Computed values

## wurtzite-derived beryllium silicon nitride
AFQMC on the volume (with the RPA's size correction and r2SCAN's curve) results
AFQMC atomic volume: 8.37 Å3/atom
AFQMC bulk modulus: 234 GPa
experiment: volume 8.36 Å³/atom (diffraction)

## francium potassium antimonide Fr2KSb [F-43m]
AFQMC on the volume (with the RPA's size correction) results
AFQMC atomic volume: 45.40 Å3/atom
volume correction ΔV/V from AFQMC: -0.9 %
AFQMC bulk modulus: 13 GPa